MnVO3(SO4) in No. 1 by r2SCAN+U+rVV10 => average volume per atom 12.5 Å3/atom
V2OSe2 in No. 139 by PBE => average volume per atom 20.7 Å3/atom
AcAgO2 in R-3m by r2SCANh => average volume per atom 21.2 Å3/atom
CeHf2O6 in No. 136 by PBE => average volume per atom 13.9 Å3/atom
NaMn2Pd4O12 in P2/m by r2SCAN+U => average volume per atom 13.9 Å3/atom
SrN2 in No. 205 by PBE => average volume per atom 17.4 Å3/atom
HBO2 in No. 19 by PBE => average volume per atom 7.4 Å3/atom [experimental value: HBO2 (P21/c): volume 8.87 Å³/atom (diffraction)]
Cs4Na5Sb3 in No. 215 by r2SCAN+rVV10 => average volume per atom 41.4 Å3/atom
CsLuZn3Te5 in No. 160 by r²SCAN => average volume per atom 32.5 Å3/atom
CsKTeI4 in No. 2 by r²SCAN => average volume per atom 50.9 Å3/atom
Cs3Rb3Au2Te2 in R3 by PBE => average volume per atom 59.9 Å3/atom
1T-Sc2CCl2 in P-3m1 by r2SCAN+rVV10 => average volume per atom 18.0 Å3/atom
Cs2ThF6 in No. 147 by r²SCAN => average volume per atom 21.6 Å3/atom
gamma-MnSe by PBE => average volume per atom 24.6 Å3/atom [experimental value: volume 24.70 Å³/atom (diffraction)]
SrPd2Hg in R-3m by r²SCAN => average volume per atom 21.2 Å3/atom
Mn2ZnAl2P4 in No. 156 by r2SCAN+rVV10 => average volume per atom 19.0 Å3/atom
MgPdAg in P-3m1 by r²SCAN => average volume per atom 16.4 Å3/atom
K2Ni2(SeO3)3 in R3m by r2SCAN+U => average volume per atom 14.2 Å3/atom
LuSc2Hf6 in No. 160 by PBEsol => average volume per atom 22.5 Å3/atom
CaHfTa2N5 in Cmcm, no spin by PBE => average volume per atom 12.1 Å3/atom
SrCu2Si2 in No. 139 by r²SCAN => average volume per atom 17.2 Å3/atom [experimental value: volume 17.64 Å³/atom (diffraction)]
Mn4F11 in P-1 by r2SCAN+U => average volume per atom 12.9 Å3/atom
ReNi2Ir in No. 119 by PBE => average volume per atom 12.7 Å3/atom
Li6BeF8 in Fm-3m by HSE06 => average volume per atom 8.4 Å3/atom